{"formula": "CdBe4Te5", "sg": "I-4", "case": "temperature: 300", "xc": "r²SCAN+rVV10", "c-axis κ_lat at 300 K from first-principles Boltzmann transport (r²SCAN) [W/m-K]": 11.45}
{"formula": "Pd5Au3", "sg": "Cmmm", "xc": "DFT-r2SCAN", "mass per unit volume [g cm⁻³]": 14.69, "E_compound − E_competing phases [meV per atom]": 10, "cohesive energy [eV/atom]": 3.92, "density of states at the Fermi energy [per eV per atom]": 1.01}
{"formula": "ZrSnO3", "sg": "R-3", "xc": "BSE on r²SCAN", "X-ray linear dichroism (XLD) at the oxygen K edge [Mb]": 1.48, "BSE depth of the lowest-energy O K-edge XAS peak below the CBM [eV]": 0.5}
{"formula": "perovskite cadmium metastannate", "xc": "the Bethe-Salpeter equation for an X-ray absorption spectrum (on r²SCAN's bands)", "remark": "at one of O's 2 sites", "σ_abs at the first O K-edge XAS peak (BSE) [Mb]": 1.97}
{"formula": "LaIr2As2", "sg": "P4/nmm", "xc": "DFT-r2SCAN", "elastic shear modulus [GPa]": 66, "Young's modulus [GPa]": 174}
{"formula": "RbHS3", "sg": "P21", "xc": "r²SCAN+rVV10", "net magnetic moment μ [μB per atom]": 0.00}
{"formula": "Ti11O14(10-1) surface", "sg": "C2/m", "xc": "DFT-r2SCAN", "work function Φ [eV]": 2.39}
{"formula": "Y4PtIn", "sg": "F-43m", "xc": "DFT-r2SCAN", "elastic shear modulus [GPa]": 29, "Young's modulus [GPa]": 76}
{"formula": "indium vanadate (InVO4)", "sg": "Cmcm", "case": "temperature: 300, grain: 20, mass of: In, mass: 24.3", "xc": "Boltzmann equation in the hybrid HSE06, with In's mass set to 24.3", "average κ_L at 300 K (HSE06 BTE, one element's mass modified) [W/m-K]": 15.04, "lattice thermal conductivity along the most conductive direction at 300 K from the Boltzmann transport equation (HSE06, atomic mass of one element changed) [W/m-K]": 18.60, "lowest directional κ_L at 300 K from the HSE06 phonon Boltzmann transport equation with one element's mass modified [W/m-K]": 13.16, "ratio of maximum to minimum directional lattice thermal conductivity at 300 K from the Boltzmann transport equation with HSE06 and a modified atomic mass for one element": 1.41, "directionally averaged lattice thermal conductivity of the isotopically pure crystal at 300 K from the Boltzmann transport equation using HSE06, with an altered atomic mass for one element [W/m-K]": 15.05, "mean frequency-normalised phonon broadening at 300 K from HSE06 Boltzmann transport with one element's atomic mass artificially changed [%]": 1.35}
{"formula": "magnesium tantalate (MgTa2O6)", "sg": "Pbcn", "case": "gap: HSE06, wavelength: 800, thickness: 500", "xc": "r²SCAN with independent particles and HSE06's gap, at long wavelengths", "index of refraction n(λ → ∞) at the independent-particle level": 2.03, "static birefringence Δn (IPA)": 0.067, "observed": "MgTa2O6 (P42/mnm): refractive index 2.18 (along c, direct focusing in a polarizing microscope)"}
{"formula": "K3SmO3", "sg": "Imma", "xc": "DFT-HSE06", "remark": "4f levels left out", "theoretical bandgap [eV]": 2.59}
{"formula": "chalcopyrite BeSiAs2", "sg": "I-42d", "xc": "Boltzmann equation in r²SCAN+rVV10", "Wigner coherence term as a fraction of the total lattice thermal conductivity at 300 K (r2SCAN, Boltzmann transport) [%]": 0.35, "max-to-min anisotropy ratio of the phonon thermal conductivity at 300 K from r²SCAN BTE calculations": 1.02, "smallest eigenvalue of the κ_L tensor at 300 K (r2SCAN-BTE) [W/m-K]": 126.56, "mean relative phonon linewidth at 300 K (BTE, r2SCAN) [%]": 0.20, "mean κ_lat at T = 300 K obtained by solving the phonon Boltzmann equation with r2SCAN force constants [W/m-K]": 127.56, "direction-averaged lattice thermal conductivity κ_L for 20 nm grains at 300 K from dispersion-corrected r2SCAN [W/m-K]": 9.19}
{"formula": "Ba2ZnTeO6", "sg": "Fm-3m", "case": "gap: own, wavelength: 747, pitch: 336, height: 374", "xc": "r²SCAN, with independent particles", "real part of the film's complex refractive index at 747 nm": 2.16, "extinction coefficient k of the film at 747 nm": 0.00}
{"formula": "SiSeS", "sg": "P2_1/c", "xc": "r²SCAN+rVV10", "B_0 [GPa]": 17}
{"formula": "LaY3S6", "sg": "P21/m", "xc": "derived from AMSET without the carriers' screening of phonons (r²SCAN's bands fitted to HSE06's, with spin-orbit coupling), and from the phonons' Boltzmann equation (r²SCAN+rVV10)", "dimensionless figure of merit at 900 K, optimised over electron concentration, with the phonon thermal conductivity scaled from 300 K": 0.179}
{"formula": "aluminum antimonate (AlSbO4)", "sg": "Cmmm", "xc": "DFT-r2SCAN", "mass per unit volume [g cm⁻³]": 5.77, "E_compound − E_competing phases [meV per atom]": 8, "cohesive energy [eV/atom]": 5.22}
{"formula": "Cu2BeSiTe4", "sg": "I-4", "case": "temperature: 300, bands: hse06, carriers: holes, doping: 19", "xc": "phonons at Γ and the response to a field (r²SCAN)", "AMSET input static dielectric constant ε_0": 11.6, "effective polar-mode energy E_po [meV]": 37}
{"formula": "GaMoO4", "sg": "I4_1md", "xc": "r²SCAN+U", "largest atom-resolved magnetic moment [μ_B]": 0.54, "saturation magnetization [T]": 0.00, "energy of the lowest non-ferromagnetic order relative to the ferromagnetic state [meV per magnetic atom]": -9}
{"formula": "Ag2CdSnTe4(001) surface", "sg": "I-42m", "xc": "r²SCAN+rVV10", "IP [eV]": 5.20}
{"formula": "Ag2Ga2TeSe3", "sg": "C2", "xc": "Boltzmann equation in r²SCAN+rVV10", "Wigner coherence term as a fraction of the total lattice thermal conductivity at 300 K (r2SCAN, Boltzmann transport) [%]": 18.86, "max-to-min anisotropy ratio of the phonon thermal conductivity at 300 K from r²SCAN BTE calculations": 1.17, "smallest eigenvalue of the κ_L tensor at 300 K (r2SCAN-BTE) [W/m-K]": 0.61, "mean relative phonon linewidth at 300 K (BTE, r2SCAN) [%]": 5.38, "mean κ_lat at T = 300 K obtained by solving the phonon Boltzmann equation with r2SCAN force constants [W/m-K]": 0.64}
{"formula": "Ba5Sb3O", "sg": "I4/mcm", "xc": "DFT-HSE06", "theoretical direct band gap [eV]": 0.57}
{"formula": "BeCdSn2P4", "sg": "I-4", "xc": "r²SCAN+rVV10", "E_f [eV/atom]": -0.21}
{"formula": "CaPdGe", "sg": "Imm2", "xc": "DFT-r2SCAN", "net magnetic moment μ [μB per atom]": 0.00}
{"formula": "Cs4HfO4", "sg": "P21/c", "case": "gap: own, wavelength: 532, thickness: 500", "xc": "DFT-r2SCAN", "theoretical absorption onset relative to the band gap [eV]": 0.80, "theoretical Kane energy E_P of the lowest direct interband transition [eV]": 0.00, "532 nm refractive index": 1.86, "birefringence at 532 nm": 0.024}